First-principles data

## MgPTe3 [C2/m]
HSE06 results
calculated VBM–CBM gap: 1.5 eV

## Pd2Au3Bi4 [C2/m]
r2SCAN results
calculated VBM–CBM gap: 0.0 eV

## orthorhombic YCuTe2 [Pnma, #62]
HSE06 results
calculated VBM–CBM gap: 1.2 eV
expt.: YCuTe2 (low-temperature trigonal, P-3m1): band gap 0.6 eV (ceramic)

## rhombohedral CaCu3Mn3RuO12 [R-3, #148]
HSE06 results
calculated VBM–CBM gap: 0.2 eV